Simulation summary

| compound | space group | theory | result | measured |
|---|---|---|---|---|
| strontium digermanide | P-3m1 | vdW-DF-cx | volume per atom 24.8 Å³/atom | volume = 25.11 Å³/atom (diffraction) |
| nickel(II) niobate | Pbcn | r2SCAN0 | calculated band gap 5.57 eV | band gap = 2.2 eV (columbite-type orthorhombic) |